Calculated properties

With r2SCAN meta-GGA, we obtain for Zr2Cu3Ga [Fmmm] a V/N of 16 A^3/atom.
With MS-PBEl, we obtain for Cs2ScI5 [P4/mmm] a V/N of 56 A^3/atom.
Calculations on AgAlS2 (silver aluminum sulfide) [P3m1] (+1% uniaxial strain along [11-20], other dimensions held) with B3PW91 yield a theoretical band gap of 3.1 eV. As measured, unstrained AgAlS2 (chalcopyrite, I-42d) has a band gap of 3.13 eV.
Calculations on ZrSi3C4 [Amm2] (on the lattice of TiSi3C4) with r2SCAN meta-GGA yield a compression modulus of 248 GPa.
Calculations on rock-salt barium oxide with MACE-MPA-0+D3(BJ) (machine-learned potential) yield a V/N of 21 A^3/atom.
With DFT (PBEsol), we obtain for BeCu2GeSe4 [Ama2] a theoretical band gap of 0.0 eV.
Calculations on La2YAg3O6 [C2/m] with DFT (PBEsol) (remark: doubtful) yield a hole effective mass (harmonic mean over directions) of 2.666 m_e.
Calculations on KBa2O6I [Fm-3m] with DFT-LDA yield a V/N of 15 A^3/atom.
With evGW@r2SCAN, we obtain for ordered Mo0.75W0.25O3 [Cm] (+3% biaxial strain in the (001) plane, other dimensions held) a theoretical Eg (direct) of 4.301 eV.
With BLYP, we obtain for Pt3Se4 [R-3m] (at 1 GPa) a DOS within ~0.2 eV of EF of 0.342 states/eV per atom.
Calculations on CaTiIrAl [F-43m] with N12 (remark: without LO-TO splitting) yield a maximum zone-center phonon frequency (no LO-TO splitting) of 333 cm^-1.
Calculations on Hg3SSe2 [P3m1] (+2% uniaxial strain along [0001], other dimensions held) with Stillinger-Weber (force field) yield a strain energy per atom of 2.971 meV atom⁻¹ and a σ (uniaxial, tension positive) of 1.743 GPa.
With r2SCAN meta-GGA, we obtain for Mn2CuIn3 [P4/mmm] a ΔHf of 0.0 eV/atom.
With DFT (PBEsol), we obtain for NaBa2O6Br [Fm-3m] a ρ of 5.805 g/cm3, an average nearest-neighbor distance of 2.068 Å, a unit cell dimension a of 8.152 Å and an average nearest-neighbor distance at the 6-coordinate Br site of 1.804 Å.
With HSE06 hybrid DFT, we obtain for AgCuO [P21/m] a theoretical band gap of 1.6 eV.
Calculations on Hf2ZrCr3N6 [P-62m] with PET-OMat-S (machine-learned potential) yield a compression modulus of 297 GPa.
With DFT (PBEsol), we obtain for W2CoPt [Pmmm] a lowest zone-centre optic mode frequency (negative when imaginary) of 97.83 cm^-1.
Calculations on Fe3Ir3Co8 [Cmmm] (+1.5% uniaxial strain along [010]) with DFT (PBEsol) yield a net spin moment of 1.5 Bohr magnetons per atom.
With DFT-LDA, we obtain for H-phase Ti2AlN (-1.6% uniaxial strain along [0001]) a DOS within ~0.2 eV of EF of 0.457 states/eV per atom.
Calculations on Te2SeSO8 [Cm] (-2.4% uniaxial strain along [100]) with DFT (PBEsol) yield an electron effective mass of 0.50 m_e.
With DFT-LDA, we obtain for LaScO3 [P3m1] (remark: doubtful: it includes the strain energy of another functional's geometry) a ΔHf of -3.7 eV/atom.
With DFT (PBEsol), we obtain for RbO4Cl [P42/nmc] a V/N of 17 A^3/atom. In the lab, RbO4Cl (Pnma) shows a volume of 16.82 Å³/atom (diffraction).
With r2SCAN+rVV10, we obtain for Mo2VSe2Te4 [P3m1] (+1% biaxial strain in the (0001) plane) a largest local magnetic moment (spin contribution) of 1.297 μB, a strain energy per atom of 2.146 meV atom⁻¹ and an average in-plane stress (tensile positive) of 1.395 GPa.
Calculations on Sn2Ge2Si3 [R3m] (+0.8% biaxial strain in the (0001) plane) with GFN1-xTB (tight binding) yield a V/N of 26 A^3/atom.
Calculations on Ca4Ag3Ge [R-3m] (at 1.5 GPa) with r2SCAN meta-GGA yield a ΔV/V of -3.182 %.
With DFT (PBEsol), we obtain for Mg2HgCdSe4 [P31m] a hole effective mass (harmonic mean over directions) of 0.248 m_e and a relative energy E_rel (reference: P3m1 ordering) of 0.392 meV atom⁻¹.
Calculations on SrTiF6 [R-3m] (on the lattice of SrCrF6) with DFT (PBEsol) yield a compression modulus of 77 GPa.
With r2SCANh, we obtain for Al8N2AsP3Sb2 [C2] (on the lattice of Ga8N2AsP3Sb2) a theoretical band gap of 1.6 eV.
Calculations on Sr2Au2PAs [P-6m2] (+2.4% uniaxial strain along [11-20]) with WC yield a strain energy per atom of 5.130 meV atom⁻¹ and a σ (uniaxial, tension positive) of 2.944 GPa.
Calculations on C3H12GaN [R3m] (at 2 GPa) with r2SCAN+D3(BJ) (remark: doubtful) yield a hole effective mass (harmonic mean over directions) of 1.527 m_e.
Calculations on Li2HgBr4 [Aem2] with HSE06 hybrid DFT yield a ρ of 4.176 g/cm3, an average nearest-neighbor distance of 2.524 Å, a unit cell dimension a of 8.464 Å, a unit-cell parameter b of 8.439 Å and a unit-cell parameter c of 11.89 Å.
With HSE06 hybrid DFT, we obtain for Ta5Al [C2/m] a DOS within ~0.2 eV of EF of 0.555 states/eV per atom.